In2AsP in P-4m2 was studied in HSEsol, where its total magnetic moment per atom equals 0.0 μ_B/atom. lead thorium oxide (Pb2Th5O12) in C2/m (without spin polarization) was studied in r2SCAN+rVV10, where its calculated energy gap equals 2.9 eV. Within r2SCAN+rVV10, LiClO4 in P2_1/m is found to have an E_form of -0.7 eV atom⁻¹. In the lab, LiClO4 (Pnma) shows a formation enthalpy of -381 kJ/mol (298.15 K). manganese iron sulfide (MnFe2S4) in Fd-3m was studied in r2SCAN+rVV10, where its mass density equals 3.88 g/cc, its decomposition energy (negative if stable) equals 60 meV per atom, its energy of cohesion equals 4.32 eV atom⁻¹ and its density of states at the Fermi energy equals 0.12 per eV per atom. Pb6C24ClF11 in P1 was studied in r2SCAN+rVV10, where its V/N equals 13 Å3/atom. A (10-12) slab of ScMgTl intermetallic in P6_3/mmc was studied in DFT-r2SCAN, where its surface formation energy equals 1.0 J/m². EuCuBi intermetallic in P6_3/mmc was studied in DFT-r2SCAN, where its largest atomic magnetic moment equals 6.91 μ_B, its magnetisation μ0M equals 1.04 T, its absolute spin polarisation at the Fermi level equals 94 % and its energy by which FM order is favored over the best competing order equals 4 meV per magnetic atom. Experimentally, it has a saturation moment per atom of 2.383 μB (hexagonal ZrBeSi-type, single crystal, in a saturating field, in the basal plane, 2 K, isothermal magnetisation up to 16 T). scandium vanadium chloride (ScVCl6) in C2/c was studied in r2SCAN+U+rVV10, where its mass density equals 2.63 g/cc and its decomposition energy (negative if stable) equals 8 meV per atom. lacunar spinel GaV4S8 in R3m was studied in DFT-PBE, where its E_form equals -0.9 eV atom⁻¹. Within DFT-PBE, K3SbS3 in P6_3 is found to have a total magnetic moment per atom of 0.0 μ_B/atom. Rb2MgPb in P4/nmm was studied in DFT-r2SCAN, where its mass density equals 3.43 g/cc, its energy of cohesion equals 1.69 eV atom⁻¹ and its density of states at the Fermi energy equals 0.78 per eV per atom. Within DFT-PBE, zinc-blende ZnSe in F-43m is found to have a mass density of 5.09 g/cc, a decomposition energy (negative if stable) of -468 meV per atom and an energy of cohesion of 2.58 eV atom⁻¹. When ZnSe (F-43m) is measured, the density is 5.27 g/cm³ (Irtran 4) and the cohesive energy is 119.2 kcal/mol (atomization energy per formula unit).